Simulation summary

| Formula | Space group | Theory | Atomic volume [Å³ per atom] | expt. |
|---|---|---|---|---|
| Cs₂MgPu₂Se₆ | C2/m | r2SCAN+rVV10 | 33.6 | - |
| Bi₃O₂(AsO₄)₂ | P-1 | r²SCAN | 14.3 | volume 14.34 Å³/atom (diffraction) |
| Ti2NbFe | P4/mmm | r²SCAN | 15.4 | - |
| Sc₄Ir₃Pd | P4/mmm | r²SCAN | 16.9 | - |
| Fr3Am2Cl8 | P-1 | r2SCAN+rVV10 | 36.1 | - |
| NbVB | I4/mmm | r²SCAN | 12.1 | - |
| C6H4Cl3N | P21 | r2SCAN+rVV10 | 12.7 | volume 13.11 Å³/atom (100 K, diffraction) |
| Ti₂Ni₂Ag | P4/mbm | r²SCAN | 14.1 | - |
| BaCaAu2P2 | P-3m1 | r²SCAN | 23.1 | - |
| Ni₂Pd₄Zn | C2/m | r²SCAN | 13.6 | - |
| LiGaV₄O₈ | I-4 | r2SCAN+U | 10.3 | - |
| Mg₃TiAu₁₂ | P4/mmm | r²SCAN | 17.4 | - |
| Na₂Y₂HfS₆ | C2/m | r²SCAN | 23.7 | - |
| Ba9Nb2O(CN2)N8 | P-1 | r²SCAN | 20.6 | volume 20.44 Å³/atom (diffraction) |
| Co₂MnV₃(PO₄)₆ | P1 | r2SCAN+U | 11.9 | - |
| Sr2PbNiO5 | Cmc21 | r2SCAN+U | 14.3 | - |
| Cu2NiTeO6 | I212121 | r2SCAN+U | 10.9 | - |
| Bi₃O₃(PO₄) | C2/m | r²SCAN | 14.7 | - |
| AlSiPS | P3m1 | r2SCAN+rVV10 | 21.4 | - |
| ThPtAl₄Ge₂ | R-3m | r²SCAN | 20.1 | - |
| ZrTiRh₄Zn₂ | P4/mmm | r²SCAN | 14.6 | - |
| V₇C₃ | Pnma | r²SCAN | 10.3 | - |
| Mg₃Ni₄Ga₂ | C2/m | r²SCAN | 15.0 | - |
| Cr₃Rh | Pm-3n | r²SCAN | 13.4 | - |
| Sc₂GaC MAX phase | - | r²SCAN | 17.2 | - |
| AgCu₃F₇ | P-1 | r²SCAN | 12.7 | - |
| Cs₂TlInI₆ | R-3 | r2SCAN+rVV10 | 45.7 | - |
| Zr3TiPd2 | Cmmm | r²SCAN | 19.2 | - |
| TiTa₅Ir₂ | P-4m2 | r²SCAN | 16.7 | - |
| GdDyCu2O2Se2 | P4mm | r²SCAN | 16.5 | - |
| Th₅Pa₃N₈ | R-3m | r²SCAN | 16.4 | - |
| Sr₅Ag₃ | I4/mcm | r²SCAN | 35.9 | - |